Calculated properties

1. Sr₂CoZnO₂S₂ in P3m1, no. 156, on the lattice of Sr2CoZnO2Se2: LDA magnetic moment 0.38 μB/atom
2. CaNbB₄ in P6/mmm, no. 191: r²SCAN density of states within about 0.2 eV of the Fermi energy 0.319 states/eV per atom, Voigt–Reuss–Hill shear modulus 190.4 GPa, Young's modulus (Voigt–Reuss–Hill average) 430.0 GPa, elastic stiffness constant C11 506.9 GPa, elastic stiffness constant C12 50.12 GPa, elastic stiffness constant C13 65.76 GPa
3. RbCuScF6 in P312, on the lattice of RbCuAlF6: HSE06 highest spin magnetic moment among all atomic sites 0.779 μ_B
4. C₂H₆N₄O₂ in P2₁/c, no. 14: HSE06+D3 unit-cell parameter a 5.284 Å, lattice parameter b 3.847 Å, c-axis lattice parameter 12.14 Å, ρ 1.696 g/cm^3, mean nearest-neighbour distance 1.085 Å, conventional unit cell angle β 110.4 deg; vs experiment: a = 3.622, b = 6.832, c = 9.129 Å (296 K, X-ray diffraction, on the paper's own axes)
5. KLiZn₃O₄ in Cm, no. 8: PET-MAD-S 1.6 (machine-learned potential) mean atomic volume 12.2 Å3/atom
6. Zn10SeSTe8 in C222: HSE06 computed E_gap 2.17 eV
7. CsGaCdCl₆ in P312, no. 149: r²SCAN enthalpy of formation -1.54 eV/atom
8. C₉H₈ClNO₃ in P1̄, no. 2: HSE06+D3 mean atomic volume 10.7 Å3/atom; vs experiment: volume = 10.76 Å³/atom (120 K, diffraction)